Na₂LaTi₂RuO₉ (space group P-3c1, trigonal)
functional: r²SCAN+U
theoretical least direct gap: 1.06 eV

CrS (space group Cmcm, orthorhombic)
functional: HSE06
theoretical least direct gap: 1.73 eV

ZrCO4 (space group P-1)
functional: r²SCAN+rVV10
theoretical least direct gap: 4.16 eV

Sr₃YTiO₆ (space group R-3c, rhombohedral)
functional: r²SCANh
theoretical least direct gap: 1.92 eV
density: 5.21 g/cm³

rutile-type SiO₂
functional: PBE0
theoretical least direct gap: 8.54 eV
density: 4.29 g/cm³
energy above competing phases: 175 meV/atom
experimental value: optical gap 8.75 eV (single crystal, 290 K, optical absorption threshold), density 4.29 g/cm³ (stishovite, quenched, zero pressure)

Co₂InAlO₆ (space group P-1, triclinic)
functional: r²SCAN+U
theoretical least direct gap: 1.60 eV

In₄Sn₃O₁₂ (space group R3, rhombohedral)
functional: HSE06
theoretical least direct gap: 2.64 eV
experimental value: In4Sn3O12 (alloy, R-3): optical gap 3.8 eV (film, UV absorption edge)

Be₂C (space group Fm-3m, cubic)
functional: HSE06
theoretical least direct gap: 5.14 eV

Sr4MnO6 (space group R-3c)
functional: r²SCAN+U
theoretical least direct gap: 2.78 eV

GaSi₃N₅ (space group Cm, monoclinic)
functional: r2SCAN
theoretical least direct gap: 2.70 eV

BiRuO₄ (space group P1, triclinic)
functional: HSE06
theoretical least direct gap: 1.79 eV
density: 8.23 g/cm³
energy above competing phases: 25 meV/atom

TiVO₂ (space group P6₃/mmc, hexagonal)
functional: HSE06
theoretical least direct gap: 1.66 eV
density: 5.61 g/cm³
energy above competing phases: 91 meV/atom

NaInSnO₄ (space group P2₁/c, monoclinic)
functional: HSE06
theoretical least direct gap: 3.47 eV
theoretical band gap with spin-orbit coupling: 3.36 eV
density: 6.19 g/cm³
energy above competing phases: -4 meV/atom

Tl₂Ba₂GeSe₅ (space group P-1, triclinic)
functional: r²SCAN+rVV10
theoretical least direct gap: 1.66 eV

CrGeTe₃ (space group R-3, rhombohedral)
functional: HSE06
theoretical least direct gap: 1.34 eV

NaVWI6 (space group P42/m)
functional: r²SCAN+U+rVV10
theoretical least direct gap: 2.64 eV

La₂YCuO₅ (space group P2₁/m, monoclinic)
functional: r2SCAN
theoretical least direct gap: 2.93 eV

Ga₂TaO₅ (space group Pnnm, orthorhombic)
functional: r2SCAN
theoretical least direct gap: 1.10 eV

FeGa3O6 (space group P-6m2)
functional: PBE0
theoretical least direct gap: 3.98 eV
energy above competing phases: 102 meV/atom
experimental value: Ga1.5Fe0.5O3 (alloy, C2/m): smallest direct gap 3.68 eV (film, doped, optical transmission)

Al2Te2S (space group Cc)
functional: r²SCAN+rVV10
theoretical least direct gap: 2.35 eV

LiFe(SO₄)F (space group P-1, triclinic)
functional: r²SCANh
theoretical least direct gap: 2.88 eV
density: 3.36 g/cm³
energy above competing phases: 20 meV/atom
experimental value: LiFe(SO4)F (triclinic, P-1): density 3.23 g/cm³

Cu3(BO3)2 (space group P21/c)
functional: r²SCAN+U
theoretical least direct gap: 1.79 eV
experimental value: Cu3(BO3)2 (P-1): band gap 2.16 eV

(AsF₃)(BF₃) (space group P-1, triclinic)
functional: r²SCAN+rVV10
theoretical least direct gap: 6.38 eV

RbPaS₃ (space group Pm-3m, cubic)
functional: HSEsol
theoretical least direct gap: 2.16 eV
theoretical band gap with spin-orbit coupling: 1.93 eV
density: 4.88 g/cm³
energy above competing phases: 16 meV/atom